MnGe2Se4 (Pnma); DFT-HSE06; computed minimum vertical gap between the valence and conduction bands: 1.52 eV
Li3YBi2 (P-3m1), (0001) surface; r2SCAN+rVV10; ionization potential (IP): 3.10 eV
CrVO4-type VPO4 (Cmcm); DFT-r2SCAN; atomic volume: 10.7 A^3/atom; vs measured: volume 10.65 Å³/atom (diffraction)
Tl8S3I2(111) slab (C2/m); r2SCAN+rVV10 (remark: perhaps lowered by a distortion); surface energy γ: 0.23 J/m²